Computed values

r2SCAN+rVV10 gives YPb2TaO6 (No. 38) (+4.5% uniaxial deformation along [010]) a mean atomic volume of 15.7 Å3/atom.

GGA-PBE predicts that InGaNSb (No. 25) has a ρ_calc of 6.103 g/cm³, an average nearest-neighbor distance of 2.241 Å, a unit-cell parameter a of 3.300 Å, a lattice parameter b of 4.299 Å, a c-axis lattice parameter of 6.144 Å and an avg. NN distance at the N site (4 neighbors) of 2.143 Å.

PET-OMAD-S (machine-learned potential) gives InBP2 (No. 160) a modulus of rigidity (Hill average) of 44.06 GPa, a polycrystalline Young's modulus (Hill) of 113.3 GPa, an elastic stiffness c11 of 125.3 GPa, an elastic stiffness c12 of 50.57 GPa, an elastic stiffness c13 of 61.09 GPa and an elastic stiffness c33 of 229.7 GPa.

MACE-MPA-0 (machine-learned potential) gives W3Mo (No. 65) a ΔEf of 0.00 eV per atom.

GGA-PBEsol gives Pb2ScVO6 (No. 38) a min. optical phonon freq. at Γ (imag. as negative) of 48.28 1/cm.

GW (G₀W₀@PBE) predicts that rock-salt lithium bromide (No. 225) has a calculated band gap Eg of 7.26 eV. Experiment gives it a band gap of 7.95 eV (NaCl structure).

GGA-PBE predicts that corundum-type In2O3 (R-3c) has a calculated Eg (direct) of 1.022 eV. When In2O3 (bixbyite, Ia-3) is measured, the band gap is 2.93 eV.

r²SCAN predicts that cubic antiperovskite Ba3NAs (uniaxial [111] strain of +1%, laterally clamped) (remark: doubtful: two programs disagree under PBEsol) has a min. optical phonon freq. at Γ (imag. as negative) of -188.1 1/cm.

GGA-PBEsol predicts that WMoNi2 (No. 25) (biaxial ε∥ = -0.8%, (100) plane) (remark: doubtful) has a Fermi-surface average of vF of 3.280 10⁵ m/s.

PET-OMat-S (machine-learned potential) gives HfSi3O8 (No. 42) (under 1.5 GPa) a mean atomic volume of 20.4 Å3/atom.

PBE+D4 gives Zn2GaAl3O8 (No. 8) (remark: doubtful) a hole effective mass (harmonic mean over directions) of 1.492 m0.

MACE-MPA-0 (machine-learned potential) gives BaCd3Te4 (No. 221) a min. optical phonon freq. at Γ (imag. as negative) of -53.65 1/cm.

LDA predicts that GeSiO4 (C2) (+1.6% biaxial strain in the (001) plane) (remark: doubtful) has a hole effective mass (harmonic mean over directions) of 3.211 m0.

GGA-PBE predicts that δ2-molybdenum mononitride (biaxial ε∥ = +0.75%, (10-10) plane) has a c-axis lattice parameter of 5.728 Å, a ρ_calc of 8.972 g/cm³, an average nearest-neighbor distance of 2.185 Å, a shortest N nearest-neighbour distance of 2.185 Å, a distance from N to its farthest first-shell neighbor of 2.189 Å and an out-of-plane strain ε⊥ for the (10-10) orientation of -0.547 %. Experiment gives unstrained MoN (hexagonal) a density of 9.18 g/cm³ (theoretical (full) density).

PBE+D3(BJ) predicts that magnesium metastannate (No. 99) has a me* of 0.21 m0.

PET-OMat-S (machine-learned potential) gives Hf3SnO8 (Amm2) (+1.5% uniaxial strain along [001]) a mean atomic volume of 11.6 Å3/atom.

GGA-PBEsol predicts that InCu3O2 (No. 166) has a mean atomic volume of 15.4 Å3/atom.

GGA-PBEsol gives Pb2TiSnO6 (I4mm) a me* of 0.32 m0.

LDA predicts that TiAs (Fm-3m) has a N(E) within ~0.2 eV of EF of 0.726 states/eV per atom, a Fermi-surface average of vF of 4.573 10⁵ m/s, a modulus of rigidity (Hill average) of 73.08 GPa, a polycrystalline Young's modulus (Hill) of 186.1 GPa, an elastic stiffness c11 of 330.9 GPa and an elastic stiffness c12 of 39.58 GPa.

PW91 gives o-hafnium oxide (No. 29) (remark: doubtful: it includes the strain energy of another functional's geometry) an energy difference ΔE with respect to the fluorite structure of -54.19 meV/atom.

MACE-MPA-0+D3(BJ) (machine-learned potential) gives MgPbZnS3 (No. 44) (under 4 GPa) a mean atomic volume of 18.8 Å3/atom.

r²SCAN predicts that Li2BiSbS4 (No. 51) (under 1 GPa) has a distance from S to its farthest first-shell neighbor of 2.839 Å and a volume strain εV of -1.580 %.

PET-OMat-S (machine-learned potential) predicts that Li2TaNbO6 (No. 148) (biaxial ε∥ = +1%, (0001) plane) has a strain energy per atom of 1.451 meV/atom and a mean in-plane stress σ∥ (positive = tensile) of 2.112 GPa.

GGA-PBE predicts that CoCu (No. 12) (uniaxial [100] strain of +1.6%, laterally clamped) has a net spin moment of 0.80 μ_B/atom.

r²SCAN predicts that ZrHfN2 (No. 166) (remark: doubtful: it includes the strain energy of another functional's geometry) has a ΔEf of -2.00 eV per atom.

GGA-PBEsol predicts that MnPt (Pm-3m) (remark: not the ground state) has a N(E) within ~0.2 eV of EF of 0.615 states/eV per atom, a Fermi-surface average of vF of 5.615 10⁵ m/s, a spin polarization near the Fermi level of -41.38 % and a largest atomic spin magnetic moment of 3.828 Bohr magnetons. Measurements on MnPt (P4/mmm) find an ordered moment of 4.3 μB (for Mn, at room temperature).

PBE0 gives H2NiO2 (C2/m) a largest atomic spin magnetic moment of 1.740 Bohr magnetons. In experiments on H2NiO2 (beta, brucite type, P-3m1), the ordered moment is 2 μB (powder, for Ni, neutron diffraction).

AM05 gives PtLiSi (No. 216) a min. optical phonon freq. at Γ (imag. as negative) of 263.8 1/cm.

PET-OMAD-S (machine-learned potential) gives Be2Cd4Se3Te3 (P3m1) a mean atomic volume of 27.1 Å3/atom.

r²SCAN gives HfZrMo2N4 (No. 25) (biaxial ε∥ = -2%, (001) plane) a N(E) within ~0.2 eV of EF of 0.237 states/eV per atom, a strain energy per atom of 18.57 meV/atom and a mean in-plane stress σ∥ (positive = tensile) of -13.91 GPa.

GW (G₀W₀@PBEsol) predicts that rhombohedral tungsten disulfide (under 0.5 GPa) has a calculated band gap Eg of 1.24 eV. In experiments on WS2 (3R, R3m) at ambient pressure, the optical gap is 2.07 eV.

GGA-PBE predicts that a sheet of VAsBr (remark: doubtful) has an ionization potential of 4.03 eV.